First-principles data

Cs2I2S5O [Cm] / r2SCAN / volume per atom 31.7 A^3/atom
MgZrZn [No. 129], biaxial ε∥ = +3.6%, (001) plane / r2SCAN / volume per atom 19.5 A^3/atom
Sc2GaC [No. 160] / PBEsol / E_form -0.55 eV atom⁻¹
potassium diiodoaurate(I) [No. 12] / PBEsol / total (electronic + ionic) dielectric constant 6.0
PbZn3Se3Te [No. 25] / HISS / volume per atom 27.7 A^3/atom
zincblende aluminium nitride, biaxial ε∥ = +1.5%, (001) plane / r2SCAN / density ρ 3.226 g/cm^3 / mean NN distance 1.900 Å / shortest Al–neighbor distance in the first coordination shell 1.900 Å / longest Al–neighbour distance in the first coordination sphere 1.900 Å / ε⊥ (normal to the (001) plane) -1.642 %; vs measured: unstrained AlN (2H, P63mc): density 3.26 g/cm³
CdBeZn2O4 [I-42m] / SevenNet-l3i5 (machine-learned potential) / bulk modulus B 136 GPa
Be2CdS2Se [No. 36] / AM05 / hole conductivity effective mass (directional harmonic mean) 0.428 m₀
Cs2KZrOCl5 [No. 107] / GW (G0W0 from HSE06) / calculated electronic band gap 6.97 eV
TiPt2Se4Te2 [P-3m1], +2% uniaxial strain along [11-20] / r2SCAN+rVV10 / electronic density of states near the Fermi level (within about 0.2 eV) 0.304 states/eV per atom / spin polarisation of the electronic states near the Fermi level 66.24 % / maximum spin magnetic moment on a single atom 0.321 μ_B
NbW3 [No. 71], under 8 GPa / HSE06 (remark: without LO-TO splitting) / highest Γ-point phonon frequency 282 1/cm
bcc elemental sodium, biaxial ε∥ = -2.25%, (111) plane / vdW-DF3-opt1 (remark: doubtful: the k-mesh, or the interpolation on it, may be too coarse) / volume per atom 34.5 A^3/atom; vs measured: unstrained Na (Im-3m): volume 37.71 Å³/atom (5 K, diffraction)
Sr2OI2 [No. 72] / r2SCAN+D4 / total (electronic + ionic) dielectric constant 9.7
TaRhCo [No. 194] / PBEsol / electronic density of states near the Fermi level (within about 0.2 eV) 0.925 states/eV per atom
KBeAs [P-6m2] / GW (G0W0 from r2SCAN) / calculated Eg (direct) 2.126 eV
In2AlNSb2 [No. 156] / HSE06 / electronic density of states near the Fermi level (within about 0.2 eV) 0.115 states/eV per atom
ScBiSe [No. 139] / r2SCAN / volume per atom 25.1 A^3/atom
monoclinic gallium sesquioxide, biaxial ε∥ = -1%, (001) plane / r2SCAN / longest O–neighbour distance in the first coordination sphere 2.061 Å / ε⊥ (normal to the (001) plane) 0.658 %
magnesium metaniobate [No. 12] / HISS+SOC (remark: doubtful) / effective mass of electrons 1.50 m₀
BaCaOTe [No. 186] / HSE06 / Debye temperature from elastic constants 202.4 K
Zr2Nb2Pd [No. 139] / PET-OMAD-S (machine-learned potential) / modulus of rigidity (Hill average) 41.45 GPa / Young's modulus (Voigt–Reuss–Hill average) 112.5 GPa / second-order elastic constant C11 185.0 GPa / second-order elastic constant C12 108.2 GPa / second-order elastic constant C13 103.4 GPa / second-order elastic constant C33 179.9 GPa
FeI4 [Cmmm] / rev-vdW-DF2 / magnetization M 0.00 μB per atom
dimagnesium silicate [No. 164], -2.4% uniaxial strain parallel to [1-100] / r2SCAN / total (electronic + ionic) dielectric constant 7.4; vs measured: unstrained Mg2SiO4 (forsterite, Pnma): static permittivity 6.2 (at 1 MHz)
LuCoIrGe2 [No. 119] / LDA (remark: doubtful: it includes the strain energy of another functional's geometry) / E_form -0.65 eV atom⁻¹